Computed values

PET-OMAD-S+D3(BJ) (machine-learned potential) gives sphalerite-type cadmium(II) telluride an average volume per atom of 33 A^3/atom. When it is measured, the volume is 34.01 Å³/atom (diffraction).

r2SCAN+rVV10 predicts that SnHfO3 [R-3] (+3% biaxial strain in the (0001) plane, other dimensions held) has a mh* (harmonic average over directions) of 0.597 m_e, a strain energy per atom of 20.23 meV atom⁻¹ and an average in-plane stress (σxx + σyy)/2 (tensile > 0) of 6.366 GPa.

PBEsol gives YGaS3 [#161] (external pressure of 0.5 GPa) a mh* (harmonic average over directions) of 0.649 m_e, a Voigt–Reuss–Hill shear modulus of 22.56 GPa, a Hill Young's modulus EH of 60.62 GPa, an elastic constant C11 of 114.6 GPa and an elastic constant C12 of 65.46 GPa.

PBEsol predicts that Sr2PbTiO6 [#99] has an average volume per atom of 14 A^3/atom.

GW (G₀W₀@PBE) predicts that cubic strontium titanium trioxide [#221] has a calculated minimum vertical band gap of 3.548 eV. Measurements on it find a smallest direct gap of 3.77 eV (cubic perovskite, single crystal, 300 K, spectroscopic ellipsometry).

SevenNet-0 (machine-learned potential) predicts that Fe5Co3 [#65] ((001) plane strained biaxially by -1.5%) has a strain energy per atom of 2.961 meV atom⁻¹ and an average in-plane stress (σxx + σyy)/2 (tensile > 0) of -2.645 GPa.

PET-OMat-S+D3(BJ) (machine-learned potential) predicts that a sheet of SnSO4 (-0.5% biaxial strain in its plane) has a strain energy per atom of 0.077 meV atom⁻¹ and an average in-plane stress σ2D (+ tensile, − compressive) of -0.073 N/m.

SevenNet-0 (machine-learned potential) gives ZrHfMo4N6 [#164] a lowest optical phonon frequency at Γ (imaginary shown as negative) of 48.50 cm-1.

EAM (force field) predicts that AgCu2Al [R3m] has an elastic constant C11 of 138.4 GPa, an elastic constant C12 of 85.19 GPa, an elastic constant C13 of 63.59 GPa, an elastic constant C33 of 152.8 GPa and an elastic constant C44 of 1.41 GPa.

LDA predicts that MnFeNi2 [Pmmm] has a N(E) within ~0.4 eV of EF of 1.034 states/eV per atom and a maximum atom-resolved spin moment of 2.720 μB.

MACE-MPA-0+D3(BJ) (machine-learned potential) gives zinc monoselenide [#119] (lattice parameters set to MnSe values) (remark: doubtful) a compression modulus of 37 GPa. As measured, unstrained ZnSe (zincblende, F-43m) has a bulk modulus of 62 GPa (ultrasonic).

PBE gives Ga2BAs3 [#44] ((010) plane strained biaxially by -1%) a first-shell As bond distance (max.) of 2.482 angstrom and a strain component in the direction normal to (010) of 0.485 %.

PBEsol predicts that KYHf2O6 [#123] has a conduction-band effective mass of 0.50 m_e.

LAK gives rock-salt europous oxide (+1% uniaxial strain parallel to [111]) an average volume per atom of 17 A^3/atom. In experiments on unstrained EuO (Fm-3m), the volume is 17.01 Å³/atom (diffraction).

MACE-MPA-0 (machine-learned potential) predicts that IrCoAl2 [#123] has an average volume per atom of 13 A^3/atom.

GFN1-xTB (tight binding) predicts that NbW2MoSe8 [#44] (external pressure of 3 GPa) has an average volume per atom of 18 A^3/atom.

PBEsol gives HfTiGe2 [Cmmm] a first-shell Hf bond distance (max.) of 3.082 angstrom.

HSE06 gives BaSrHf2O6 [#65] a calculated minimum vertical band gap of 5.345 eV.

PBEsol gives NiRu [#166] ((0001) plane strained biaxially by +2.4%) a strain component in the direction normal to (0001) of -1.344 %.

PBEsol gives Pb3ZrTi2O9 [#6] (-1.5% [010] uniaxial strain, lateral dimensions fixed) (remark: doubtful) a mh* (harmonic average over directions) of 0.479 m_e.

revPBE predicts that ScInSiGeO7 [P1] has a mh* (harmonic average over directions) of 2.148 m_e.

PBE gives Cu2InGaO4 [#51] (+4.5% uniaxial strain parallel to [001]) a calculated electronic band gap of 0.3 eV.

PBEsol gives Ti4Hf4CN7 [#38] (external pressure of 10 GPa) an a of 4.331 angstrom, a b lattice parameter of 8.666 angstrom, a c-axis length of 8.668 angstrom, a theoretical density of 10.37 g/cm³, a mean nearest-neighbour distance of 2.130 angstrom and a shortest Hf–neighbor distance in the first coordination shell of 2.139 angstrom.

MS2 gives cubic dimagnesium silicide a calculated electronic band gap of 0.5 eV. When it is measured, the band gap is 0.77 eV (cubic).